Al2AuTi3Hf3 in Amm2, No. 38
functional: PBE
density of states at the Fermi level: 0.895 states/eV per atom

HfBaO2Cl2 in P4mm, No. 99
functional: PBEsol
remark: doubtful
hole mass (harmonic mean over directions): 1.457 m_e

Ge2CO2 in I-4m2, No. 119, +0.5% equibiaxial strain in (001)
functional: r²SCAN+D3(BJ)
volume: 11.8 Å³ per atom

hcp Co, at 20 GPa
functional: MEAM (force field)
remark: without LO-TO splitting
highest zone-center phonon: 322 cm⁻¹

tetragonal perovskite TiPbO3, +3.6% strain along [001], no Poisson relaxation
functional: PBE
energy relative to the unstrained cell: 2.567 meV/atom
uniaxial stress, positive in tension: 1.581 GPa

Cs2GeBrI5 in I4mm, No. 107
functional: PET-OMAD-S (machine-learned potential)
lowest optical phonon at the zone centre (negative if imaginary): 19.79 cm⁻¹

fluorite-type PtAl2 in Fm-3m
functional: WC
elastic constant C44: 42.54 GPa

TiCoCuO4 in Imma, No. 74, -1.5% equibiaxial strain in (001)
functional: PBEsol
energy relative to the unstrained cell: 3.929 meV/atom
mean in-plane stress, positive in tension: -4.069 GPa

SiNbCN in R3m, No. 160
functional: PBE
remark: doubtful: it includes the strain energy of another functional's geometry
formation energy: -0.29 eV per atom

chalcopyrite MgSiAs2 in I-42d
functional: HSE06@PBE
computed smallest direct gap: 1.753 eV
measured: band gap 1.83 eV

Zn4CdSSe4 in Imm2, No. 44
functional: PBEsol
volume: 23.3 Å³ per atom

Cu3Fe2Ni5 in P4/mmm
functional: PBE
density: 8.609 g/cm³
mean distance to the nearest neighbour: 2.450 Å
lattice constant a: 2.937 Å
mean distance from the Cu site to its 14 nearest neighbours: 2.633 Å

RuKO4 in I41/a, No. 88
functional: PBE
largest spin moment on one atom: 0.466 μB
measured: ordered moment 0.57 μB (for Ru, 3.5 K, neutron powder diffraction)

In3Ag5Sb4 in Pmm2, No. 25
functional: MACE-MPA-0 (machine-learned potential)
volume: 24.4 Å³ per atom

Mg2Pt in Fm-3m, No. 225
functional: PBE
bulk modulus: 69 GPa

InAlN2 in P3m1
functional: CHGNet 0.3.0 (machine-learned potential)
volume: 13.3 Å³ per atom

Y2ScIn3N6 in C2
functional: PET-MAD-S 1.6 (machine-learned potential)
formation energy: -1.00 eV per atom

InGa5As6 in P3m1, -2% uniaxial strain along [0001]
functional: GFN1-xTB (tight binding)
energy relative to the unstrained cell: 3.361 meV/atom
uniaxial stress, positive in tension: -2.160 GPa

In2PSb in R3m, No. 160
functional: PBEsol
shear modulus (Hill average): 23.11 GPa
Young's modulus (Hill average): 60.27 GPa
elastic constant C11: 84.93 GPa
elastic constant C12: 37.22 GPa
elastic constant C13: 30.14 GPa
elastic constant C33: 96.68 GPa

Ga2NP in P-6m2
functional: vdW-DF-cx
remark: doubtful
density of states within about 0.2 eV of the Fermi level: 0.099 states/eV per atom

Al2W3Ti3C4 in P-3m1, No. 164
functional: PET-OMat-S (machine-learned potential)
shear modulus (Hill average): 127.6 GPa
Young's modulus (Hill average): 315.5 GPa
elastic constant C11: 358.8 GPa
elastic constant C12: 120.3 GPa
elastic constant C13: 122.1 GPa
elastic constant C33: 352.2 GPa

TiZr2Hf3N6 in Cm, No. 8, uniaxially strained by -1% along [100]
functional: PBE
lattice constant a: 13.82 Å
lattice constant b: 3.197 Å
lattice constant c: 6.389 Å
density: 10.25 g/cm³
mean distance to the nearest neighbour: 2.214 Å
shortest distance from Ti to its first shell of neighbours: 2.199 Å

Cu2NiCo in P3m1, No. 156
functional: LDA
magnetic moment: 0.55 μB per atom

Bi2GaInS6 in P-6m2, -3% uniaxial strain along [0001]
functional: PBEsol
volume: 24.2 Å³ per atom

TiZrPb2O6 in Pmm2, No. 25
functional: SevenNet-l3i5 (machine-learned potential)
volume: 14.5 Å³ per atom

elpasolite InNaCs2F6
functional: LDA
Poisson's ratio (Hill average): 0.278
longitudinal speed of sound in a polycrystal: 4.130 km/s
transverse speed of sound in a polycrystal: 2.289 km/s
elastic Debye temperature: 300.1 K

Mo2WN3 in P-3m1, No. 164
functional: PET-MAD-S 1.6 (machine-learned potential)
shear modulus (Hill average): 176.7 GPa
Young's modulus (Hill average): 444.9 GPa
energy relative to the P-6m2 order: -3.530 meV/atom
Poisson's ratio (Hill average): 0.259
longitudinal speed of sound in a polycrystal: 6.850 km/s
transverse speed of sound in a polycrystal: 3.906 km/s

Ni3TaGeSi3 in Pm, No. 6, -0.75% equibiaxial strain in (001)
functional: PBEsol
lattice constant a: 5.619 Å
lattice constant b: 2.879 Å
lattice constant c: 6.482 Å
density: 8.139 g/cm³
mean distance to the nearest neighbour: 2.349 Å
shortest distance from Ge to its first shell of neighbours: 2.442 Å

NbSi3C2Ge2 in Amm2
functional: GFN1-xTB (tight binding)
remark: doubtful: it relaxed to a cell whose proportions differ from the given one's by over 8%
lowest optical phonon at the zone centre (negative if imaginary): 39.40 cm⁻¹

tetragonal perovskite SnSrO3
functional: SevenNet-l3i5+D3(BJ) (machine-learned potential)
volume: 13.5 Å³ per atom
measured: SnSrO3 (Pnma): volume 13.07 Å³/atom (diffraction)

HfO2 in I41/amd, No. 141, using the TiO2 cell parameters
functional: PBE
static dielectric constant: 13.2
measured: HfO2 (phase not stated): static permittivity 25 (gate dielectric)

SnMgO2, sheet, -1.5% uniaxial strain along a shortest lattice vector
functional: HSEsol
computed smallest direct gap: 3.920 eV